Calculated properties

formula; space group; system; experiment; theory; relative weight of the Wigner coherence term in κ_lat at 300 K (BTE with an ML interatomic potential) [%]; relative weight of the four-phonon channel in the scattering of phonons that carry heat, from MLIP-based Boltzmann transport at 300 K [%]; Λ at κ_cum/κ_L = 0.5 (MLP-based phonon BTE, 300 K) [nm]; a-axis lattice thermal conductivity at 300 K (BTE, machine-learned potential) [W m-1 K-1]; b-axis lattice thermal conductivity at 300 K (machine-learned interatomic potential, phonon BTE) [W m-1 K-1]; lattice thermal conductivity κ_L in the c direction at 300 K from the phonon BTE with a machine learning interatomic potential [W m-1 K-1]
barium manganese oxide (Ba2MnO3); C2/c, #15; temperature: 300; -; Boltzmann equation in PET-OMat, on a structure that the potential relaxed and DFT didn't; 30.00; 9.0; 16.0; 1.23; 1.13; 1.43
CaMg4SnBi2; R-3m; temperature: 300; -; Boltzmann equation in PET-MAD, on a structure that the potential relaxed and DFT didn't; 2.47; 9.5; 47.9; 4.35; 4.35; 3.15
barium gold phosphide (Ba2AuP); Fm-3m, #225; temperature: 300; -; Boltzmann equation in PET-MAD, on a structure that the potential relaxed and DFT didn't; 11.14; 17.9; 4.3; 1.21; 1.21; 1.21
Cs3YBi2; Ibam; temperature: 300; -; Boltzmann equation in PET-MAD, on a structure that the potential relaxed and DFT didn't; 20.81; 20.0; 4.5; 0.19; 0.23; 0.55
beryllium platinum telluride (Be4PtTe4); P-43m, #215; temperature: 300; -; Boltzmann equation in PET-MAD, on a structure that the potential relaxed and DFT didn't; 7.85; 15.6; 9.1; 2.30; 2.30; 2.30
B4 magnesium sulfide; -; temperature: 300, grain: 20; -; Boltzmann equation in PET-MAD, on a structure that the potential relaxed and DFT didn't; 0.24; 13.9; 68.0; 39.46; 39.46; 42.05
Li3Zr4Ni4In3Pb; R3m, #160; temperature: 300; -; Boltzmann equation in PET-OMat, on a structure that the potential relaxed and DFT didn't; 3.09; 5.5; 45.9; 5.21; 5.21; 5.26
KCoO2; P4/nmm; temperature: 300; -; Boltzmann equation in PET-OMat, on a structure that the potential relaxed and DFT didn't; 3.00; 15.0; 15.2; 7.86; 7.86; 3.81
sodium cuprate(III); Pnnm, #58; temperature: 300; -; Boltzmann equation in PET-MAD, on a structure that the potential relaxed and DFT didn't; 2.24; 8.9; 15.6; 4.23; 5.16; 30.05
LiYF4; I41/a; temperature: 300; thermal conductivity = 5.3 W/(m K) (in the basal plane, 300 K), thermal conductivity = 7.2 W/(m K) (along c, 300 K); Boltzmann equation in PET-MAD, on a structure that the potential relaxed and DFT didn't; 8.85; 6.1; 26.5; 5.27; 5.27; 6.53
Ba3Lu4O9; R3; temperature: 300; -; Boltzmann equation in PET-MAD, on a structure that the potential relaxed and DFT didn't; 33.17; 9.0; 5.2; 1.41; 1.41; 1.64
rubidium lutetium oxide (RbLuO2); R-3m, #166; temperature: 300; -; Boltzmann equation in PET-MAD, on a structure that the potential relaxed and DFT didn't; 1.54; 13.0; 23.8; 11.19; 11.19; 5.70
Mg2CdZnSb8; C222; temperature: 300; -; Boltzmann equation in PET-MAD, on a structure that the potential relaxed and DFT didn't; 4.60; 13.4; 45.8; 1.42; 1.99; 2.09
BaSrAlTaO6; F-43m, #216; temperature: 300; -; Boltzmann equation in PET-MAD, on a structure that the potential relaxed and DFT didn't; 5.03; 4.9; 24.5; 7.85; 7.85; 7.85
ReAlGe; I4mm; temperature: 300; -; Boltzmann equation in PET-MAD, on a structure that the potential relaxed and DFT didn't; 0.25; 4.6; 55.6; 20.10; 20.10; 20.49
ZnGa2GeN4; I-42m, #121; temperature: 300; -; Boltzmann equation in PET-MAD, on a structure that the potential relaxed and DFT didn't; 0.33; 3.4; 332.5; 90.22; 90.22; 91.85
LuAlB2O6; R-3, #148; temperature: 300; -; Boltzmann equation in PET-MAD, on a structure that the potential relaxed and DFT didn't; 3.67; 4.9; 55.0; 11.21; 11.21; 11.60
barium tantalum niobium selenide (BaTaNbSe4); Pbcm, #57; temperature: 300; -; Boltzmann equation in PET-MAD, on a structure that the potential relaxed and DFT didn't; 2.98; 3.7; 48.5; 3.95; 1.98; 3.07
MgTe; P63mc; temperature: 300; -; Boltzmann equation in PET-MAD, on a structure that the potential relaxed and DFT didn't; 0.28; 20.4; 142.0; 12.81; 12.81; 16.38
Ba7Hg2Zn4Hf4O21; I-4m2, #119; temperature: 300; -; Boltzmann equation in PET-MAD, on a structure that the potential relaxed and DFT didn't; 30.15; 8.6; 29.8; 1.28; 1.28; 1.19
rubidium copper oxide (Rb3CuO3); P2_1/c, #14; temperature: 300; -; Boltzmann equation in PET-MAD, on a structure that the potential relaxed and DFT didn't; 46.00; 20.0; 3.4; 0.61; 0.72; 0.71
Ca2PtO4; Pbam; temperature: 300; -; Boltzmann equation in PET-MAD, on a structure that the potential relaxed and DFT didn't; 1.81; 7.0; 43.0; 7.77; 11.04; 29.16
calcite-type AlBO3; R-3c; temperature: 300; -; Boltzmann equation in PET-MAD, on a structure that the potential relaxed and DFT didn't; 1.27; 3.5; 36.5; 41.00; 41.00; 39.81
CaSe; P63/mmc; temperature: 300; -; Boltzmann equation in PET-MAD, on a structure that the potential relaxed and DFT didn't; 1.37; 9.6; 20.6; 6.86; 6.86; 8.52
aluminum nitride; P6_3mc, #186; temperature: 300, grain: 20; "AlN (phase not stated): thermal conductivity = 180 W/(m K) (ceramic, sintered with 8% Y2O3, yttrium aluminate second phase); AlN (wurtzite, P63mc): thermal conductivity = 260 W/(m K)"; Boltzmann equation in PET-MAD, on a structure that the potential relaxed and DFT didn't; 0.00; 2.0; 196.7; 287.22; 287.22; 280.88
Zn2SbI; I-42d, #122; temperature: 300; -; Boltzmann equation in PET-MAD, on a structure that the potential relaxed and DFT didn't; 13.52; 16.4; 16.1; 0.98; 0.98; 0.95
K2SrBeI4Br2; Cmc2_1, #36; temperature: 300; -; Boltzmann equation in PET-MAD, on a structure that the potential relaxed and DFT didn't; 34.14; 12.0; 9.6; 0.27; 0.29; 0.41
potassium dysprosium fluoride (KDyF4); Pnma, #62; temperature: 300; -; Boltzmann equation in PET-OMat, on a structure that the potential relaxed and DFT didn't; 20.00; 8.0; 9.8; 2.00; 2.98; 1.37
copper iron rhodium oxide (Cu3FeRh2O6); P-3m1, #164; temperature: 300; -; Boltzmann equation in PET-OMat, on a structure that the potential relaxed and DFT didn't; 1.21; 12.8; 74.4; 26.30; 26.30; 29.61
Ta2TeO8; P21/c; temperature: 300; -; Boltzmann equation in PET-MAD, on a structure that the potential relaxed and DFT didn't; 4.99; 4.2; 39.0; 6.55; 13.91; 16.79
ZnGeN2; I-42d; temperature: 300, grain: 20; -; Boltzmann equation in PET-MAD, on a structure that the potential relaxed and DFT didn't; 0.56; 3.6; 300.5; 62.45; 62.45; 67.31
magnesium manganese oxide (MgMnO2); R-3m, #166; temperature: 300; -; Boltzmann equation in PET-OMat, on a structure that the potential relaxed and DFT didn't; 3.00; 9.0; 17.6; 12.86; 12.86; 10.93